{"compound": "HfCoAl", "space_group": "P-62m", "method": "PET-OMat-S (machine-learned potential)", "volume [Å3/atom]": 15.4}
{"compound": "SbTeCl", "space_group": "P3m1", "system": "freestanding sheet, 2L", "method": "HISS+SOC", "calculated bandgap [eV]": 0.73}
{"compound": "fergusonite gadolinium niobate", "system": "vanadium dopant on a niobium site, substitution level 1/4", "method": "PBEsol+SOC", "remark": "doubtful", "M_tot per cell [μ_B]": 27.82, "largest local magnetic moment (spin contribution) [μ_B]": 6.743, "maximum magnitude of the site-projected orbital moment [μ_B]": 0.015}
{"compound": "Cu2Ga6As3PTe4", "space_group": "Fmm2", "method": "LDA", "remark": "doubtful: it includes the strain energy of another functional's geometry", "formation energy from the elements [eV atom⁻¹]": -0.22}
{"compound": "Zn3Ga5", "space_group": "R-3m", "method": "PBEsol", "remark": "doubtful", "near-Fermi-level density of states (DOS, window half-width ≈ 0.4 eV) [states/eV per atom]": 0.337}
{"compound": "Ta2Mo", "space_group": "P4/nmm", "system": "tungsten dopant on a molybdenum site, substitution level 1/8", "method": "r2SCAN", "cell length a [Å]": 3.231, "c lattice constant [Å]": 9.895, "average distance from the impurity site to the 14 nearest atoms [Å]": 2.973, "volumetric strain based on volume per atom [%]": 0.066}
{"compound": "RuTlTeO6", "space_group": "P312", "method": "r2SCAN", "near-Fermi-level density of states (DOS, window half-width ≈ 0.4 eV) [states/eV per atom]": 0.287, "spin polarisation of the electronic states near the Fermi level [%]": -40.49, "largest local magnetic moment (spin contribution) [μ_B]": 1.257}
{"compound": "(001)-oriented Sc3BiTe2 surface", "space_group": "I4/mmm", "system": "film thickness 8.8 Å", "method": "r2SCAN", "γ_surf [J/m2]": 0.40}
{"compound": "InSb2Se", "space_group": "R3m", "system": "freestanding sheet, 3L", "method": "r2SCAN+D3(BJ)", "average nearest-neighbor distance [Å]": 2.787, "distance between the outermost atomic planes [Å]": 21.07, "mean spacing of neighbouring layers [Å]": 7.921}
{"compound": "Cd2TaNbO7", "space_group": "Cm", "method": "HSE06+BSE", "binding energy of the lowest zero-momentum exciton [eV]": 0.782, "spectral position of the lowest-energy bright exciton [eV]": 4.264, "strong-absorption edge at α = 10 × 10⁴ cm⁻¹ [eV]": 4.273, "spectral reflectance at 589 nm [%]": 12.60, "index of refraction n for 589 nm light": 2.101}
{"compound": "Ti3NbN", "space_group": "R-3m", "system": "tungsten dopant on a niobium site, substitution level 1/7", "method": "r2SCAN", "cell length a [Å]": 5.883, "c lattice constant [Å]": 7.204, "average distance from the impurity site to the 12 nearest atoms [Å]": 2.912, "volumetric strain based on volume per atom [%]": -0.552}
{"compound": "Rh2CoSn", "space_group": "I4/mmm", "method": "r2SCAN", "net magnetization [μB/atom]": 0.55, "observed": "saturation moment per atom = 0.61 μB"}